Computed values

crystal	symmetry	system	measured	method	remark	calculated band gap [eV]
In2TeSe	Cm	+3% uniaxial strain along [010]	-	optB88-vdW	doubtful: it relaxed to a cell whose proportions differ from the given one's by over 8%	0.25
L12 Fe₃Pt	#221	-2.4% biaxial strain in the (110) plane	-	PBEsol+DMFT	-	0.00
Ru₂Al₃	#139	-2% uniaxial strain along [100]	-	HSE06	-	0.00
SrPdTe	#187	-	-	vdW-DF3-opt1	-	0.00
ZnGaAsS	#160	-	-	PBEsol	-	0.88
Ti	P6/mmm	+1.2% uniaxial strain along [1-100]	unstrained Ti (P63/mmc): band gap 0 eV (a metal, no gap)	HSE06	-	0.00
beryllium oxide	#223	at 15 GPa	BeO (P63mc) at ambient pressure: band gap 10.59 eV (ground-state structure, not zinc-blende; at Γ)	HSE06	-	7.30
Rb₂AuAgSe₂	#12	-	-	GW (G0W0@HSE06)	-	3.03
In₄Au₄BiSb₃	#215	on the lattice of In4Ni4BiSb3	-	PBEsol	-	0.00
BaSrMgAs₂	#36	at 0.5 GPa	-	HISS+SOC	-	1.69
AuInTe₄	#12	-3% biaxial strain in the (001) plane	-	HSE06	-	0.00
Al2GaB2P5	Cm	+1.5% uniaxial strain along [010]	-	DSH	-	1.39
TaVCu₆Zn₄	#139	at 20 GPa	-	HSE06	doubtful: it relaxed to a cell whose proportions differ from the given one's by over 8%	0.00
Ga2AlIn4P7	Imm2	-	-	r2SCAN	-	1.57
BaSrF₂	#166	+3% biaxial strain in the (0001) plane, other dimensions held	-	r2SCAN-L	-	0.00
Hg3CdSSe3	R3m	-	-	r2SCAN+SOC	-	0.00
ZrTiBSe	#187	-	-	WC	-	0.00
TiRhPtIn	#119	on the lattice of ScRhPtIn	-	HSE06	-	0.00
LaZrGe	#69	-	-	HSE06	-	0.00
manganese aluminum boride MAB phase	#65	-	band gap 0 eV (metallic, no gap)	WC	-	0.00
Hg₂STe	#156	-	-	PBEsol0+SOC	-	0.54
Al₂PBi	#122	-	-	r2SCAN+D3(BJ)	-	1.21
Ba₃SiS₄O	#160	-	-	DD-r2SCANH	-	4.78
MgGaAlO₄	#160	on the lattice of MgInAlO4	-	DD-PBE0	-	4.73